Calculated properties

rutile nickel fluoride; revPBE; lattice parameter a: 4.787 Å; cell length c: 3.125 Å; vs measured: a = 4.65, c = 3.084 Å (diffraction)
NaB15 (Imma, orthorhombic); LAK; lattice parameter a: 5.862 Å; b-axis length: 10.281 Å; cell length c: 8.450 Å; vs measured: a = 5.847, b = 10.298, c = 8.415 Å (diffraction, on the paper's own axes)
tetragonal BiOCl (P4/nmm); vdW-DF2; lattice parameter a: 4.016 Å; cell length c: 7.729 Å; vs measured: a = 3.891, c = 7.369 Å (PbFCl type, 299 K)
marcasite-type osmium diantimonide; MS2; lattice parameter a: 5.962 Å; b-axis length: 6.696 Å; cell length c: 3.202 Å; vs measured: a = 5.912, b = 6.653, c = 3.196 Å (diffraction, on the paper's own axes)